InBP2 (space group R3m) / HSE12s / calculated Eg (direct): 0.850 eV
Cs4GaBr5 (space group I4) / DFT-PBEsol / calculated Eg (direct): 3.583 eV
HgHfF6 (space group Fm-3m) / DFT-PBEsol / calculated Eg (direct): 4.297 eV
BaBi2ZrO6 (space group R-3), at 4.5 GPa / DFT (LDA) / calculated Eg (direct): 2.484 eV
In2ZrF6 (space group C2/m), ε = +2% along [100], all other strain components zero / DFT-HSE06 / calculated Eg (direct): 3.976 eV
SiGe (space group P63mc), (10-10) biaxial strain, ε = +1% / DFT-HSE06 / calculated Eg (direct): 1.254 eV / strain energy per atom: 2.621 meV atom⁻¹ / mean in-plane stress (negative in compression): 1.941 GPa
HgCdSe2 (space group P3m1) / DFT-HSE06 / calculated Eg (direct): 0.500 eV
Ga2AlN3 (space group Cmc21) / HISS / calculated Eg (direct): 4.918 eV; vs observed: Ga2AlN3 (alloy, P63mc): band gap = 4.09 eV (film, photoluminescence peak)
orthorhombic perovskite barium metatitanate, shear strain of +1.5% between the [001] and [010] directions / HISS / calculated Eg (direct): 4.861 eV; vs observed: unstrained BaTiO3 (P4mm): smallest direct gap = 3.05 eV (298 K, optical absorption)
AlBN2 (space group R3m) / DFT (LDA) / calculated Eg (direct): 3.765 eV
AgNCO (space group Cmcm) / RS-DDH / calculated Eg (direct): 4.237 eV
SrCa3O4 (space group Pm-3m) / DFT-HSE06 / calculated Eg (direct): 5.021 eV